DFT results

In8 S1 Se5 Te2 (space group Pm, No. 6), free-standing 2D crystal, 2-layer slab
functional: PBE0@PBE
theoretical electronic band gap: 2.13 eV

elemental cadmium, (111) slab, roughly 13 Å in thickness, outermost Cd sites occupied by Sb
functional: DFT-PBE
remark: doubtful
D(E) averaged from about 0.2 eV below to about 0.2 eV above E_F: 0.447 states/eV per atom

Co1 Fe2 (space group Fmmm, No. 69)
functional: SevenNet-0 (machine-learned potential)
volume per atom: 11.0 Å3/atom

Co3 Pd1(110) slab (space group Pmmm, No. 47), 4.1 Å thin film
functional: MACE-MPA-0 (machine-learned potential)
surface energy: 1.75 J m-2

Ge1 Si11 (space group P3m1, No. 156), neutral hydrogen interstitial defect (Hᵢ), 48-atom simulation cell, Si-rich chemical potentials
functional: DFT-PBEsol
remark: doubtful: it includes the strain energy of another functional's geometry
defect formation enthalpy ΔH_f: 1.24 eV

magnesium orthostannate(010) slab (space group Pbam, No. 55), 14.7 Å thin film
functional: LAK
VBM depth below vacuum: 7.17 eV

CrSi2-type tantalum digermanide
functional: SevenNet-0 (machine-learned potential)
volume per atom: 16.4 Å3/atom
experimental value: volume = 15.79 Å³/atom (diffraction)

Ni1 Pd3 Sn4 Zr4 (space group P4̄3m, No. 215)
functional: PET-OMat-S (machine-learned potential)
polycrystalline transverse sound velocity: 2.710 km/s
Debye temperature from elastic constants: 325.3 K

As2 Cs1 Zr2(100) slab (space group I4/mmm, No. 139), 4.5 Å thin film
functional: DFT-PBEsol
theoretical electronic band gap: 0.00 eV

Ag1 Co1 Cu1 (space group P3m1, No. 156)
functional: DFT-PBEsol
remark: not the ground state
ΔE_f: 0.30 eV per atom

Li2IrReO6 (space group R3), Mo substituting for Re, 1 in 4
functional: DFT-PBEsol
unit cell dimension a: 5.061 Å
c-axis length: 13.34 Å
mean dopant-site bond length (CN = 6): 1.917 Å
relative change in mean atomic volume: 0.161 %

hexagonal molybdenum monophosphide(112̄0) slab, 6.4 Å thin film
functional: SevenNet-0 (machine-learned potential)
surface energy: 1.52 J m-2

GeSiO4 (space group P-421m), Sb substituting for Si, 1 in 4
functional: PBE+D3
remark: doubtful: it includes the strain energy of another functional's geometry
energy of substitution: 6.85 eV

Mg2ZnO3 (space group Immm), (001) surface, 18.1 Å film
functional: rigid-ion Morse (force field)
surface energy: 1.99 J m-2

Ge1 O8 Si2 Sn1 (space group P1̄, No. 2)
functional: DFT-PBE
electron effective mass: 0.28 m_e

alpha-trisilicon tetranitride, neutral nitrogen-site vacancy (VN) (site 2 of 4), 28-atom simulation cell, Si-rich chemical potentials
functional: DFT-PBE
remark: doubtful: it includes the strain energy of another functional's geometry
defect formation enthalpy ΔH_f: 3.54 eV

dihafnium sulfide (space group P6₃/mmc, No. 194), neutral sulfur-site vacancy (VS), 24-atom simulation cell, Hf-rich chemical potentials
functional: DFT-PBE
defect formation enthalpy ΔH_f: 1.00 eV

indium gallium zinc oxide (space group R3m, No. 160), mercury atom occupying a gallium lattice site (HgGa), on 1 of 4 sublattice sites
functional: DFT-PBE
remark: doubtful
M_tot per cell: 0.913 μ_B

Mo1 Nb1 S1 Se3 (space group P3m1, No. 156), phosphorus atom occupying a sulfur lattice site (PS) (next to 3 Nb), on 1 of 6 sublattice sites
functional: PET-MAD-S 1.6 (machine-learned potential)
remark: doubtful: it includes the strain energy of another functional's geometry
energy of substitution: 1.67 eV

Ag2 H4 Pd1 (space group I4/mmm, No. 139)
functional: DFT (r2SCAN)
ΔE_f: 0.16 eV per atom

C54 titanium disilicide(001) slab (space group Fddd, No. 70), 8.6 Å thin film
functional: DFT (LDA)
work function φ: 3.70 eV
experimental value: TiSi2 (Fddd): work function = 3.95 eV

Nb1 Se4 V1 (space group P2/m, No. 10)
functional: PBE+D3(BJ)
net magnetization: 0.17 μB/atom

C2 N3 Rb1, (100) slab, thickness t ≈ 9 Å
functional: PBE0@PBE
theoretical minimum direct band gap: 6.399 eV

Bi3 Se4 (space group R3̄m, No. 166), free-standing 2D crystal, 2-layer slab
functional: PBE+D3
D(E) averaged from about 0.2 eV below to about 0.2 eV above E_F: 0.361 states/eV per atom